Gd3SbO3 (space group C2/m) (at 5 GPa) was studied in HISS (remark: not the ground state), where its net moment equals 3.00 μB/atom.

Within DFT (PBEsol), triclinic Mg2MnN3 (space group No. 2) (uniaxial [001] strain of -3%, laterally clamped) is found to have a net moment of 0.00 μB/atom.

tetragonal potassium oxopentachloromolybdate(V) (space group No. 107) (uniaxial [100] strain of -3%, laterally clamped) was studied in DFT (PBEsol), where its net moment equals 0.11 μB/atom.

Within rVV10, FeV2TeSe5 (space group Cm) is found to have a net moment of 0.23 μB/atom.

Within rVV10, MnPd4Pt (space group C2/m) is found to have a net moment of 0.00 μB/atom.

Within r2SCAN+rVV10, trigonal TiSnVS6 (space group No. 163) is found to have a net moment of 0.11 μB/atom.

layered perovskite potassium tetrafluoronickelate(II) was studied in HSE06 hybrid DFT (remark: not the ground state), where its net moment equals 0.29 μB/atom.

cubic GdNi4In (space group No. 216) was studied in MGGAC, where its net moment equals 1.09 μB/atom. In experiments on it, the saturation moment per atom is 1.15 μB (powder, 2 K, SQUID magnetometry).

orthorhombic RhCo2Ni (space group No. 25) (+1.5% biaxial strain parallel to (001)) was studied in DFT (PBEsol), where its net moment equals 1.21 μB/atom.

tetragonal MnFe4Pd2Ni (space group No. 123) (uniaxial [100] strain of +2.4%, laterally clamped) was studied in MGGAC, where its net moment equals 2.18 μB/atom.

Within DFT-LDA, UAu2 (space group Cmmm) (+1% biaxial strain in the (001) plane) is found to have a net moment of 0.00 μB/atom.

Within DFT-LDA, hexagonal Pd3Co (space group No. 194) (biaxially strained by +1.5% in the (0001) plane, cell otherwise fixed) is found to have a net moment of 0.78 μB/atom. In experiments on unstrained Pd3Co (phase not stated), the saturation moment per atom is 0.84 μB.

tetragonal Ba2UCuO6 (space group No. 87) was studied in Hartree-Fock, where its net moment equals 0.10 μB/atom.

FeSbO4 (space group I41md) was studied in r2SCAN meta-GGA (remark: doubtful: a missing or small moment may come from starting with too little spin, or none), where its net moment equals 0.50 μB/atom.

Within DFT (PBEsol), monoclinic cobalt metaborate (space group No. 15) (moments aligned in the same direction) is found to have a net moment of 0.43 μB/atom.

Within r2SCAN meta-GGA, orthorhombic MnCoSi (-1% axial strain in the [010] direction) is found to have a net moment of 1.31 μB/atom.

rhombohedral CdIrF6 (space group No. 148) (at the lattice parameters of HgIrF6) was studied in r2SCAN+D3(BJ), where its net moment equals 0.12 μB/atom.

TiFe2Al (space group P4/mmm) (-2.25% biaxial strain in the (100) plane, other dimensions held) was studied in WC, where its net moment equals 0.00 μB/atom. As measured, unstrained TiFe2Al (phase not stated) has a saturation moment per atom of 0.0275 μB (4.2 K).

tetragonal RhNi3Cu4 (space group No. 139) was studied in r2SCAN+rVV10, where its net moment equals 0.27 μB/atom.

triclinic ZnCdMnNbO6 (space group No. 1) (ferromagnetic (010) planes stacked antiferromagnetically) was studied in HISS, where its net moment equals 0.00 μB/atom.

Ta2Mn3Al (space group P4/mmm) (-1.2% biaxial strain in the (110) plane) was studied in optB86b-vdW, where its net moment equals 0.27 μB/atom.

Within r2SCAN meta-GGA, YFe2Sn2 (space group I4/mmm) is found to have a net moment of 1.11 μB/atom.

Within r2SCAN meta-GGA, tetragonal iron digermanide (space group No. 140) (+1% axial strain in the [100] direction) is found to have a net moment of 0.58 μB/atom.

Within MS1, cubic CoFe7 (space group No. 225) (remark: doubtful: the cells may be in different spin or electronic states, so their differences needn't come from the stated change) is found to have a net moment of 0.21 μB/atom.

rhombohedral Ca3Co2O6 (space group No. 167) was studied in HSE06 hybrid DFT, where its net moment equals 0.36 μB/atom. In the lab, it shows a saturation moment per atom of 0.4364 μB (Ca3Co2O6-type chain structure, magnetization).

Within DFT (PBEsol), orthorhombic Fe3Pt2PdNi6 (space group No. 25) (at 2.5 GPa) is found to have a net moment of 1.14 μB/atom.

Within r2SCAN meta-GGA, orthorhombic VFeCoNi (space group No. 47) (remark: doubtful) is found to have a net moment of 0.46 μB/atom.

Within r2SCAN meta-GGA, monoclinic MgV2P2O10 (space group No. 12) (+1% axial strain in the [010] direction) is found to have a net moment of 0.13 μB/atom.

tetragonal Ca3Mn2O7 (space group No. 139) was studied in r2SCAN meta-GGA (remark: not the ground state), where its net moment equals 0.50 μB/atom.

trigonal CrGaF6 (space group No. 147) was studied in PBEsol+U, where its net moment equals 0.37 μB/atom.

Cu2Zn2F7 (space group C2/m) (on the lattice of Ag2Zn2F7) was studied in DFT (PBEsol), where its net moment equals 0.09 μB/atom.

monoclinic PdCo2Pt5Ni2 (space group No. 10) was studied in r2SCAN meta-GGA, where its net moment equals 0.80 μB/atom.